compound & symmetry & system & theory & remark & result & experiment \\
\hline
Ba4InNbO8 & C2/m, #12 & - & MACE-MPA-0 (machine-learned potential) & - & lowest ω_opt(Γ) (< 0 if imaginary) -153.4 cm-1 & - \\
Mn2Fe2CoNi3 & P4mm, #99 & under 5 GPa & PBE & doubtful & spin polarisation in the vicinity of the Fermi level -4.32 % & - \\
ZrAl2Ge & Pmm2 & - & PBE & - & E_f -0.3 eV per atom & - \\
thortveitite-type In2Si2O7 & - & +1% (001) biaxial strain & PBEsol & - & cell length a 6.700 angstrom; unit-cell edge length b 8.745 angstrom; c-axis lattice parameter 4.687 angstrom; ρ_calc 4.938 g cm⁻³; average distance from each atom to its closest neighbor 1.727 angstrom; shortest In nearest-neighbour distance 2.132 angstrom & In2Si2O7 (C2/m): a = 6.626, b = 8.604, c = 4.707 Å (single crystal, 300 K, single-crystal X-ray diffraction, on the paper's own axes); unstrained In2Si2O7 (C2/m): density 5112 kg/m³ \\
Ge3C & P-4m2, #115 & - & GFN1-xTB (tight binding) & - & lowest ω_opt(Γ) (< 0 if imaginary) 78.39 cm-1 & - \\
CaSc2Sn2 & P4mm, #99 & under 6 GPa & PBEsol & - & cell length a 4.668 angstrom; c-axis lattice parameter 6.684 angstrom; ρ_calc 4.188 g cm⁻³; average distance from each atom to its closest neighbor 2.786 angstrom; shortest Sn nearest-neighbour distance 2.721 angstrom; longest Sn–neighbour distance in the first coordination sphere 2.931 angstrom & - \\
Ga4Al2N3Sb3 & Cm & - & r2SCAN & - & E_f -0.2 eV per atom & - \\
SnSi9 & R3m & - & PET-MAD-S 1.6 (machine-learned potential) & - & arithmetic mean of the Voigt and Reuss shear moduli 48.76 GPa; isotropic Young's modulus in the Voigt–Reuss–Hill (VRH) scheme 121.5 GPa; Poisson's ratio (Voigt–Reuss–Hill average) 0.246; Vickers hardness HV from an empirical formula 7.362 GPa; polycrystalline P-wave velocity 7.096 km s⁻¹; speed of sound (shear waves, polycrystal) 4.118 km s⁻¹ & - \\
W2MoO9 & Cmmm, #65 & +2% (001) biaxial strain & PBE & - & half-trace of the in-plane stress tensor (compression negative) 8.075 GPa & - \\
Sc3SbSe3Te3 & Cm, #8 & - & PBEsol & doubtful & orientationally averaged effective hole mass (harmonic average) 0.353 m_0 & - \\
SmPd2Al2 & I4/mmm, #139 & - & SevenNet-0 (machine-learned potential) & doubtful: it relaxed to a cell whose proportions differ from the given one's by over 8% & lowest ω_opt(Γ) (< 0 if imaginary) 84.50 cm-1 & - \\
BaSrZr2O6 & Amm2, #38 & - & PBEsol & - & calculated lowest direct band-gap energy E_dir 3.506 eV & - \\